1. orthorhombic RhLi2P2 (Cmce): r2SCAN ρ 4.03 g/cc, energy above the lowest-energy combination of other phases 33 meV/atom, E_coh per atom 3.91 eV per atom, density of states at the Fermi level 0.25 per eV per atom
2. NaOs2Si2 (I4/mmm): r2SCAN ρ 9.31 g/cc, energy above the lowest-energy combination of other phases 89 meV/atom, E_coh per atom 5.54 eV per atom, density of states at the Fermi level 0.59 per eV per atom
3. AgAl (P213), compare: mixture: PBEsol against the same mixture ΔE vs. competing-phase mixture (PBEsol) 14 meV/atom
4. cubic ScSr2SbO6 (Fm-3m): HSE06 calculated band gap 5.91 eV
5. tetragonal lutetium tantalate (I41/a): r2SCAN+rVV10 volume per atom 11.7 Å³/atom; vs lab value: LuTaO4 (P2/c): volume = 11.92 Å³/atom (diffraction)
6. orthorhombic Rb2SiAs2 (Ibam): r2SCAN+rVV10 magnetic moment per atom 0.00 μB/atom
7. tetragonal barium tungstate, temperature: 300: Boltzmann equation in PET-MAD, on a structure that the potential relaxed and DFT didn't mean lattice thermal conductivity κL at room temperature (BTE, machine learning potential) 2.38 W/(m K), MLIP-BTE lattice thermal conductivity κL in the best-conducting direction at room temperature 2.60 W/(m K), lattice contribution to the thermal conductivity at room temperature, minimized over direction (Boltzmann equation, ML interatomic potential) 1.92 W/(m K), ratio of κL along the most conductive direction to that along the least conductive at room temperature (Boltzmann transport, ML interatomic potential) 1.35, mean lattice contribution to the thermal conductivity at room temperature with all elements monoisotopic (Boltzmann equation, machine-learnt potential) 2.39 W/(m K), avg. phonon linewidth/frequency (300 K, BTE, ML potential) 2.8 %; vs lab value: thermal conductivity = 3 W/(m K) (tetragonal)
8. monoclinic NaLiN2O6 (Pc): r2SCAN formation energy per atom -1.00 eV per atom
9. KGa2Al2 (I4/mmm): r2SCAN magnetic moment per atom 0.00 μB/atom
10. InNbS2 (P-6m2): r2SCAN+rVV10 total solar absorptance of a smooth, flat surface 52 %, negative of the ratio of the real to the imaginary part of the permittivity at 633 nm 0.00, 633 nm reflectivity 37 %, visible light transmittance of a film 10 nm thick 38 %, difference in %R between polarizations (λ = 633 nm) 1 points, ratio of the second-largest to the largest principal plasma energy 1
11. RhIrAl2 (Fm-3m): r2SCAN volume per atom 13.3 Å³/atom
12. orthorhombic TiBeCa2O5 (Imma): r2SCAN formation energy per atom -3.24 eV per atom
13. 1T-nickel ditelluride (P-3m1): r2SCAN+rVV10, from the optical spectrum plasma frequency of the Drude term 4.98 eV
14. cubic PtMg2Li (Fm-3m): r2SCAN imaginary part of the interband dielectric function averaged over 800–2500 nm 27.8, mean absorption cross section per unit volume of a small sphere in water at wavelengths from 700 to 1350 nm 2.6 μm² per μm³, mean absorption cross section per unit volume of a small sphere in water at wavelengths from 400 to 700 nm 34.9 μm² per μm³
15. SrRh3B2 (P6/mmm): r2SCAN Allen-Dynes logarithmic average frequency ωln calculated with the r2SCAN functional 26.3 meV, λ⟨ω²⟩ (r2SCAN) 233 meV²
16. trigonal sodium hexafluorohafnate (P-31m), gap: HSE06, wavelength: 589, thickness: 500: r2SCAN with independent particles and HSE06's gap, at 589 nm real part of the refractive index at 589 nm (provided the direct gap exceeds the photon energy) 1.43, double refraction at 589 nm (if that is longer than the direct-gap wavelength) 0.003